| compound | space group | system | theory | remark | result | expt. |
|---|---|---|---|---|---|---|
| hexagonal diamond Si | P63/mmc | -1% uniaxial strain along [1-100] | GLLB-SC | - | theoretical E$_{g}$^dir 1.497 eV | unstrained Si (Fd-3m): smallest direct gap = 3.48 eV |
| ordered Ti$_{0.5}$Hf$_{0.5}$C | P6$_{3}$mc | - | PBEsol | - | V/N 13 Å^3/atom | - |
| Mn$_{2}$NF | R$\bar{3}$m | - | PBEsol | not the ground state | theoretical bandgap energy 0.0 eV | - |
| NaNbO$_{2}$S | P4/mmm | - | PBEsol | doubtful | hole effective mass (harmonic mean over directions) 0.410 m_0 | - |
| C | Fd$\bar{3}$m | - | RPBE | - | V/N 6 Å^3/atom | volume = 5.67 Å³/atom (diffraction) |
| In$_{5}$Al$_{2}$PAs$_{6}$ | Imm2 | biaxially strained by -1.5% in the (001) plane, cell otherwise fixed | PBE | - | electron band mass 0.04 m_0 | - |
| Ta$_{2}$NbCN$_{2}$ | Pm | - | LDA | - | average DOS within approximately ±0.2 eV of the Fermi level 0.226 states/eV per atom | - |
| clinopyroxene MgGeO3 | C2/c | +1.2% uniaxial strain along [001] | PBE | - | hole effective mass (harmonic mean over directions) 2.067 m_0 | - |